First-principles data

Calculations on CaMn2Ge2 [I4/mmm] with r2SCAN yield a maximum atomic magnetic moment μ_max of 3.68 Bohr magnetons, a magnetisation μ0M of 0.00 T, a magnitude of the spin polarization at the Fermi level of 0.0 % and an energy advantage of parallel spin alignment over the best alternative arrangement of -186 meV per magnetic atom. In experiments on CaMn2Ge2 (I4/mmm), the ordered moment is 2.67 μB (for Mn, 2 K, neutron powder diffraction).
Calculations on BaGeF₄ [C2/m] with r²SCAN+rVV10 yield a total magnetic moment per atom of 0.00 μ_B/atom.